r²SCAN predicts that Al5PSb4 [R3m, rhombohedral] (external pressure of 1.5 GPa) (remark: without LO-TO splitting) has a highest Γ-point phonon frequency of 433 cm^-1.
rVV10 gives Sr2TeBr2 [R-3m, rhombohedral] ([0001] axis strained uniaxially by +1.5%) (remark: without LO-TO splitting) a highest Γ-point phonon frequency of 157 cm^-1.
GGA-PBEsol gives Ta4AlW5 [P4/mmm] (+1% biaxial strain in the (001) plane, other dimensions held) (remark: without LO-TO splitting) a highest Γ-point phonon frequency of 336 cm^-1.
GGA-PBEsol gives Mg3CdO4 [P-6m2, hexagonal] (remark: without LO-TO splitting) a highest Γ-point phonon frequency of 581 cm^-1.
HSE predicts that ZrRhNiCu [Pmmm] (remark: without LO-TO splitting) has a highest Γ-point phonon frequency of 237 cm^-1.
GGA-PBEsol gives Mn2NiPt9 [P-3m1, trigonal] (remark: without LO-TO splitting) a highest Γ-point phonon frequency of 216 cm^-1.
GGA-PBEsol predicts that GeC [Imm2] (remark: without LO-TO splitting) has a highest Γ-point phonon frequency of 962 cm^-1.
HSE06+D3 gives AuBr3 (gold(III) bromide) [P-1, triclinic] (external pressure of 3 GPa) (remark: without LO-TO splitting) a highest Γ-point phonon frequency of 266 cm^-1.
r²SCAN gives AlB4N5 [I-4] (+1.5% biaxial strain in the (001) plane) (remark: without LO-TO splitting) a highest Γ-point phonon frequency of 1027 cm^-1.
PET-OMat-S (machine-learned potential) gives PtZnF4 [I-4, tetragonal] (using the PdZnF4 cell parameters) (remark: without LO-TO splitting) a highest Γ-point phonon frequency of 555 cm^-1.
HSE gives MgY2Ag [P4/mmm, tetragonal] (remark: without LO-TO splitting) a highest Γ-point phonon frequency of 228 cm^-1.
PET-MAD-S 1.6+D3(BJ) (machine-learned potential) predicts that MgI2 (magnesium iodide) [R-3m, rhombohedral] (remark: without LO-TO splitting) has a highest Γ-point phonon frequency of 267 cm^-1.
HISS+SOC predicts that LaYCN2O2 [P3m1] (at 20 GPa) (remark: without LO-TO splitting) has a highest Γ-point phonon frequency of 2314 cm^-1.
GGA-PBEsol gives Cd5S2Se3 [R3m] (+0.5% biaxial strain in the (0001) plane) (remark: without LO-TO splitting) a highest Γ-point phonon frequency of 285 cm^-1.
HSE predicts that CdNi2AuN [P4/mmm] (remark: without LO-TO splitting) has a highest Γ-point phonon frequency of 588 cm^-1.
HSE predicts that AlB2-type zirconium diboride ([1-100] axis strained uniaxially by -2.4%) (remark: without LO-TO splitting) has a highest Γ-point phonon frequency of 877 cm^-1.
r²SCAN predicts that Hf2AlC [R3m] (remark: without LO-TO splitting) has a highest Γ-point phonon frequency of 603 cm^-1.
GGA-PBEsol predicts that BiCuOTe [P4/nmm] (remark: without LO-TO splitting) has a highest Γ-point phonon frequency of 380 cm^-1.
GGA-PBEsol predicts that WCoPt [Imm2, orthorhombic] ([010] axis strained uniaxially by +2%) (remark: without LO-TO splitting) has a highest Γ-point phonon frequency of 232 cm^-1.
GGA-PBEsol gives AgIn2PSe2 [I-4m2] (+1% biaxial strain in the (001) plane, other dimensions held) (remark: without LO-TO splitting) a highest Γ-point phonon frequency of 299 cm^-1.
MACE-MPA-0 (machine-learned potential) predicts that Ca3Al4Ga2 [P-62m] (remark: without LO-TO splitting) has a highest Γ-point phonon frequency of 239 cm^-1.
HSE predicts that Ba2IrCu [R3m, rhombohedral] (remark: without LO-TO splitting) has a highest Γ-point phonon frequency of 178 cm^-1.
Experimentally, unstrained InS (Pnnm) has a highest zone-centre phonon of 317.6 cm⁻¹ (single crystal, 300 K, Raman scattering). r2SCAN+D3(BJ) gives InS [R-3m] (-3% biaxial strain in the (0001) plane, other dimensions held) (remark: without LO-TO splitting) a highest Γ-point phonon frequency of 319 cm^-1.
r²SCAN gives Mn5Co [P-62m, hexagonal] (remark: without LO-TO splitting) a highest Γ-point phonon frequency of 292 cm^-1.